Benchmark for Cs2CuO2 (I4/mmm)

### Lattice constant a
| source | value | notes |
|---|---|---|
| expt. | 3.977 Å | diffraction |
| PBEsol | 4.289 Å | calculated |

### Volume
| source | value | notes |
|---|---|---|
| expt. | 23.03 Å³/atom | diffraction |
| HSE06 | 26.9 Å³/atom | calculated |
| PBEsol | 25.06 Å³/atom | calculated |
| r2SCAN | 26.24 Å³/atom | calculated |
| PET-OMat-S (machine-learned potential) | 27.03 Å³/atom | calculated |
| rev-vdW-DF2 | 25.64 Å³/atom | calculated |

### Lattice constant c
| source | value | notes |
|---|---|---|
| expt. | 14.559 Å | diffraction |
| PBEsol | 13.62 Å | calculated |